{"formula": "orthorhombic Hf2ZrN4", "sg": "Pnma", "xc": "hybrid DFT (HSE06)", "theoretical minimum vertical gap between the valence and conduction bands [eV]": 0.72}
{"formula": "tetragonal InSe", "sg": "I4/mmm", "xc": "HSE06+D3", "theoretical minimum vertical gap between the valence and conduction bands [eV]": 1.57, "bandgap calculated with spin–orbit coupling (SOC) [eV]": 0.10, "crystallographic density D_x [g/cc]": 6.79, "E_compound − E_competing phases [meV atom⁻¹]": 22, "measured": "InSe (R3m): band gap 1.26 eV (300 K, Photoluminescence); InSe (hexagonal layered): smallest direct gap 1.4 eV; InSe (phase not stated): density 5.55 g/cm³"}
{"formula": "body-centered cubic V", "xc": "DFT (r2SCAN)", "formation energy per atom [eV per atom]": 0.00}
{"formula": "tetragonal ordered Hg0.5Cd0.5BeS2", "sg": "I-42m", "xc": "hybrid DFT (HSE06)", "theoretical minimum vertical gap between the valence and conduction bands [eV]": 2.65, "bandgap calculated with spin–orbit coupling (SOC) [eV]": 2.64}
{"formula": "tetragonal LiY3Te4", "sg": "I4/mmm", "xc": "r2SCAN+rVV10", "net spin moment [Bohr magnetons per atom]": 0.00}
{"formula": "monoclinic Pd4AuB(10-1) slab", "sg": "C2/m", "xc": "DFT (r2SCAN)", "work function [eV]": 4.48}
{"formula": "MgNi4O8", "sg": "R-3m", "case": "double counting: following, bands: r2scan, kelvin: 600, wavelength: 633", "xc": "r2SCAN+DMFT at 600 K with no U on the anions, paramagnetic, at long wavelengths", "DMFT refractive index n in the long-wavelength limit": 3.05}
{"formula": "monoclinic Ca3Te2S(10-1) slab", "sg": "C2/c", "xc": "r2SCAN+rVV10", "E_surf [J/m²]": 0.48}
{"formula": "monoclinic InAsTe3", "sg": "P21/m", "xc": "Boltzmann equation in r2SCAN+rVV10", "remark": "without scattering by electrons", "ratio of maximum to minimum directional lattice thermal conductivity at 300 K from the Boltzmann transport equation with the r2SCAN functional": 3.37, "worst-direction phonon thermal conductivity k_ph at 300 K (Boltzmann transport, r2SCAN) [W m-1 K-1]": 0.47, "isotropically averaged lattice contribution to the thermal conductivity at 300 K (vdW-corrected r2SCAN) [W m-1 K-1]": 1.1}
{"formula": "triclinic Li7W5O16", "sg": "P1", "xc": "r2SCAN+U+rVV10", "bulk modulus B [GPa]": 99}
{"formula": "hexagonal Hf6CoAl2", "sg": "P-62m", "xc": "DFT (r2SCAN)", "bulk modulus B [GPa]": 124}
{"formula": "monoclinic Ca2FeNbO6", "sg": "P21/c", "xc": "HSE06, on the structure from r2SCAN", "high-frequency dielectric constant": 4.75}
{"formula": "rhombohedral MgIn2SnO6", "sg": "R3", "case": "carriers: holes", "xc": "PBEsol, with HSE06's band energies", "μ_h (best axis, full matrix elements) [cm2/V·s]": 6, "in-plane hole mobility (ab plane of a tetragonal, trigonal or hexagonal crystal) [cm2/V·s]": 6, "hole mobility parallel to the c axis of a uniaxial crystal [cm2/V·s]": 6, "product of the hole mobility and the 3/2 power of the relative DOS effective mass [cm2/V·s]": 150, "momentum relaxation time τ_m for holes [fs]": 10, "abs(S) at n_h = 10¹⁸ cm⁻³ (same model) [μV/K]": 720}
{"formula": "monoclinic AcSiSe3", "sg": "P21/c", "xc": "DFT (r2SCAN)", "crystallographic density D_x [g/cc]": 5.81, "E_compound − E_competing phases [meV atom⁻¹]": -84, "cohesive energy E_c [eV per atom]": 4.66}
{"formula": "triclinic Tl2Te3O7", "sg": "P-1", "xc": "DFT (r2SCAN)", "net spin moment [Bohr magnetons per atom]": 0.00}
{"formula": "scheelite-type CaMoO4", "xc": "DFT (r2SCAN)", "net spin moment [Bohr magnetons per atom]": 0.00}